tetragonal InPS4 [I-4] | GLLB-SC | theoretical lowest direct bandgap: 4.128 eV; vs measured: band gap 3.44 eV
zinc-blende HfC | PBE0 (remark: doubtful: the step to a band edge, which was taken from another method's bands, may not hold here) | theoretical lowest direct bandgap: 1.654 eV